Computed values

Within hybrid DFT (HSE06), ordered In0.25Ga0.75P (P3m1, trigonal) (-1.2% (10-10) biaxial strain) is found to have a calculated direct gap Eg,dir of 1.572 eV, an E(ε) − E(0) of 3.511 meV per atom and a mean biaxial stress (tension positive) of -2.192 GPa. NbO5V (P4/nmm, tetragonal) (P = 9 GPa) was studied in DFT (r2SCAN), where its calculated E_gap equals 2.10 eV. Co2C (Pnnm) (+2.4% uniaxial strain along [100], other dimensions held) was studied in DFT (r2SCAN), where its softest optical mode frequency at q = 0 (negative if unstable) equals 121.1 1/cm. Within DFT (PBEsol), As5Ga4In2P (Pmm2, orthorhombic) (-3.6% axial strain along [001] at fixed cross-section) (remark: without LO-TO splitting) is found to have a top zone-centre optical mode of 373 1/cm. Cu2GeSSeTe (P2_1, monoclinic) was studied in DFT (PBEsol), where its ΔEf equals -0.18 eV/atom. Within r2SCAN+rVV10, Li3Rh6SiGe2 (Immm) is found to have a volume per atom of 12.2 Å3/atom. ZrAuAl (P63/mmc) was studied in DFT (r2SCAN), where its ΔEf equals -0.66 eV/atom. Within PET-OMat-S (machine-learned potential), LaTaNbRu3 (I4/mmm) is found to have a Debye temperature (elastic) of 283.6 K. ordered Hf0.5Ti0.5Ru (Fm-3m, cubic) (+1.2% (001) biaxial strain) was studied in SevenNet-0 (machine-learned potential), where its volume per atom equals 16.1 Å3/atom. In2LiSbTe2 (I-4m2, tetragonal) was studied in LAK, where its me* equals 0.10 mₑ. Within DFT (PBEsol), lonsdaleite-type Sn (-1.5% biaxial strain in (0001), no Poisson relaxation) is found to have a density of states N(E) averaged over approximately EF ± 0.2 eV of 0.057 states/eV per atom, an E(ε) − E(0) of 6.314 meV per atom and a mean biaxial stress (tension positive) of -1.704 GPa. Within hybrid DFT (HSE06), CaH6IrNa (F-43m, cubic) is found to have a softest optical mode frequency at q = 0 (negative if unstable) of 160.1 1/cm. Within PET-MAD-S 1.6 (machine-learned potential), MoP (P-6m2, hexagonal) is found to have a volume per atom of 14.4 Å3/atom. Measurements on it find a volume of 14.35 Å³/atom (diffraction). Within DFT (PBEsol), Ag2GeTe3 (Imm2, orthorhombic) is found to have a compression modulus of 49 GPa. LaPbSbO6 (P312) was studied in mBJ, where its me* equals 0.88 mₑ. PdPtSr4 (C2/m, monoclinic) was studied in optB88-vdW, where its ΔEf equals -0.58 eV/atom.